Simulation summary

r2SCAN run on TiGeSi (C2/c) finished: bulk modulus = 135 GPa
r2SCAN+rVV10 run on rhombohedral In6 S2 Se3 (R-3m) finished: bulk modulus = 43 GPa
r2SCAN run on monoclinic In1 Sb1 Se1 (Pm) finished: bulk modulus = 16 GPa
r2SCAN run on orthorhombic Al1 Fe1 Zr1 (Amm2) finished: bulk modulus = 123 GPa
PBEsol run on orthorhombic Bi2 Ga2 Tb5 (Cmce) finished: bulk modulus = 64 GPa
r2SCAN run on orthorhombic B2 Ba1 O7 Sb2 (Pnma) finished: bulk modulus = 27 GPa
r2SCAN+rVV10 run on triclinic B6 Ba3 Ge2 O16 (P-1) finished: bulk modulus = 85 GPa
r2SCAN+U run on monoclinic Ca2 H6 Mn1 O6 (P2_1/c) finished: bulk modulus = 52 GPa
r2SCAN run on orthorhombic Cu1 V2 (Immm) finished: bulk modulus = 138 GPa
r2SCAN run on hexagonal Li1 N2 Ti3 (P6_3/mmc) finished: bulk modulus = 91 GPa
r2SCAN+rVV10 run on rhombohedral As2 Ca1 Sn2 (R-3m) finished: bulk modulus = 50 GPa
r2SCAN+rVV10 run on C15 TiCr2 finished: bulk modulus = 216 GPa; vs experimental value: TiCr2 (C14, P63/mmc): bulk modulus = 159 GPa
r2SCAN run on orthorhombic Ga1 N1 Zr3 (Cmcm) finished: bulk modulus = 153 GPa
r2SCAN run on cubic Cd1 La2 O4 (Fd-3m) finished: bulk modulus = 100 GPa
r2SCAN run on tetragonal Au4 Ca1 Pd2 (I4/mmm) finished: bulk modulus = 125 GPa
r2SCAN run on tetragonal Ru3 Si1 (P4/mmm) finished: bulk modulus = 304 GPa
r2SCAN run on rhombohedral Pa1 Ru3 Sc3 (R3m) finished: bulk modulus = 128 GPa
r2SCAN run on tetragonal Nb2 Si1 (I4/mcm) finished: bulk modulus = 200 GPa
r2SCAN+U run on orthorhombic Fe1 Ga1 Mn1 O4 (Imma) finished: bulk modulus = 185 GPa
r2SCAN run on orthorhombic Pt3 Si2 (Cmcm) finished: bulk modulus = 219 GPa
r2SCAN+rVV10 run on monoclinic SrAl2Si2O8 (strontium aluminosilicate) (C2/c) finished: bulk modulus = 92 GPa; vs experimental value: bulk modulus = 84 GPa (monoclinic feldspar, single crystal, single-crystal XRD in diamond-anvil cell)
r2SCAN+rVV10 run on orthorhombic Hf1 O1 Zr2 (Pnna) finished: bulk modulus = 149 GPa
r2SCAN run on orthorhombic S3 Sr2 Zn1 (Pnma) finished: bulk modulus = 52 GPa
r2SCAN+rVV10 run on tetragonal Ag2 Ge1 Mg1 Te4 (I-42m) finished: bulk modulus = 45 GPa
r2SCAN+rVV10 run on monoclinic Br6 Cu1 Er1 Li2 (C2) finished: bulk modulus = 17 GPa
r2SCAN+U run on monoclinic Cu2 Mg1 O8 P2 (P2_1/c) finished: bulk modulus = 81 GPa
r2SCAN+U run on LuCuO3 (Pnma) finished: bulk modulus = 152 GPa
r2SCAN run on orthorhombic Li4ZrO4 (lithium orthozirconate) (Cmcm) finished: bulk modulus = 77 GPa
r2SCAN+rVV10 run on tetragonal Ba1 Ni1 S2 (P4/nmm) finished: bulk modulus = 48 GPa
r2SCAN run on cubic Co4 Mn1 Ti3 (Im-3m) finished: bulk modulus = 164 GPa
r2SCAN run on orthorhombic Ir1 Ru2 (Cmcm) finished: bulk modulus = 355 GPa; vs experimental value: Ir1 Ru2 (alloy, P63/mmc): bulk modulus = 316 GPa (X-ray diffraction in a diamond anvil cell)
r2SCAN run on rhombohedral Cr2 Fe15 Sm2 (R-3m) finished: bulk modulus = 134 GPa